Simulation summary

With DFT-r2SCAN, we obtain for La-123 (Ba2LaCu3O7) [#47] ((001) biaxial strain, ε_∥ = +1.6%, ε_⊥ = 0) a calculated E_g of 0.00 eV. Calculations on As3SbSe3Te3 [#6] with PBE+rVV10L (remark: doubtful: it includes the strain energy of another functional's geometry) yield an enthalpy of formation of -0.07 eV per atom. With MACE-MPA-0 (machine-learned potential), we obtain for Y2GeSiO7 [#6] a Hill shear modulus of 53.13 GPa and an E_Hill of 135.6 GPa. Calculations on α-beryllium chloride [#72] with PBE+D3(BJ) yield a static relative permittivity of 3.6. Calculations on 39R-SiC [R3m] (+1.5% biaxial strain in the (0001) plane) with GFN1-xTB (tight binding) yield a calculated E_g (direct) of 2.937 eV. Measurements on unstrained SiC (cubic, F-43m) find a smallest direct gap of 6.0 eV (300 K). With DFT-PBEsol, we obtain for BaSrNBr [#160] (+2.4% axial strain along [0001] at fixed cross-section) an average nearest-neighbor distance of 2.831 Å, a smallest first-neighbour distance of bromine of 3.229 Å and a maximum distance from Br to its first-shell neighbors of 3.529 Å. Calculations on ordered Ge0.3Si0.7 [#8] (-1% isotropic strain within the (100) plane) with GFN1-xTB (tight binding) yield a conduction-band effective mass of 0.34 m₀. Calculations on PtCuAsS2 [#36] (-1.2% [010] uniaxial strain) with DFT-PBEsol (remark: doubtful) yield a density of states within about 0.2 eV of the Fermi energy of 0.097 states/eV per atom. Calculations on rubidium bromide (RbBr) [#221] (constrained to the CsBr lattice) with DFT-r2SCAN yield an average nearest-neighbor distance of 3.746 Å and an average distance from the Rb site to its 8 nearest neighbors of 3.746 Å. Calculations on TiAl2 [Fm-3m] with DFT-r2SCAN yield a volume per atom of 19.8 Å³/atom. When TiAl2 (Cmmm) is measured, the volume is 16.09 Å³/atom (diffraction). With PET-OMat-S (machine-learned potential), we obtain for PtNi3Si4 [#6] (under 2.5 GPa pressure) a volume per atom of 12.8 Å³/atom. With PET-OMat-S (machine-learned potential), we obtain for an ultrathin sheet of cobalt ditelluride (CoTe2) (remark: without LO-TO splitting) a highest optical phonon frequency at Γ of 212 cm-1.